Simulation summary

According to DFT-PBEsol, PdTeSe in No. 31 has a V/N of 22.5 A^3/atom.

According to DFT-r2SCAN, MnFe5Pd2 in Pmmm (+2% biaxial strain in the (001) plane, other dimensions held) has a DOS within ~0.2 eV of E_F of 0.623 states/eV per atom, a spin polarization near E_F of -54.65 %, a largest atomic spin magnetic moment of 3.922 Bohr magnetons, an energy difference ΔE with respect to the unstrained lattice of 10.17 meV atom⁻¹ and a mean biaxial stress (tension positive) of 5.859 GPa.

According to HISS, NbGe2 in No. 139 (+1.5% biaxial strain parallel to (001), zero out-of-plane strain) has a DOS within ~0.2 eV of E_F of 0.245 states/eV per atom, a ⟨v_F⟩ of 8.913 10⁵ m/s, an energy difference ΔE with respect to the unstrained lattice of 9.005 meV atom⁻¹ and a mean biaxial stress (tension positive) of 5.906 GPa.

According to MACE-MPA-0 (machine-learned potential), Cd2Pb2S3Se in No. 123 has a Voigt–Reuss–Hill shear modulus of 24.38 GPa, a Hill-averaged Young's modulus of 63.17 GPa, an elastic stiffness c11 of 97.13 GPa, an elastic stiffness c12 of 23.29 GPa, an elastic stiffness c13 of 30.54 GPa and an elastic stiffness c33 of 101.6 GPa.

According to r2SCAN+D3(BJ), C2H8BrN in No. 12 (lattice parameters set to C2H8IN values) has a CBM effective mass of 0.89 mₑ.

According to GLLB-SC, Ga5Sb3As2 in No. 5 has a calculated band gap of 0.39 eV.

At the DFT-r2SCAN level, In3Zr2Sc in No. 65 (-3.6% biaxial strain parallel to (010), zero out-of-plane strain) shows a calculated band gap of 0.00 eV.

According to DFT (LDA), Bi2SrO4 in No. 166 has an elastic stiffness c33 of 85.49 GPa, an elastic stiffness c44 of 10.59 GPa and a Poisson's ratio (Voigt–Reuss–Hill average) of 0.411.

At the PBEsol+DMFT level, FeRu2Ti3 in No. 123 (under 12 GPa) shows a calculated band gap of 0.00 eV.

Experiment gives NiS2 (Pa-3) a volume of 15.24 Å³/atom (135 K, diffraction). According to r2SCAN+D3(BJ), NiS2 in No. 164 has a V/N of 15.4 A^3/atom.

According to PET-OMAD-S (machine-learned potential), CaC2 in No. 139 (ε_biax = -2.4% in the (110) plane) has an energy difference ΔE with respect to the unstrained lattice of 11.69 meV atom⁻¹ and a mean biaxial stress (tension positive) of -5.454 GPa.

According to BEEF-vdW, Cr5VTa4 in No. 123 has a calculated band gap of 0.00 eV.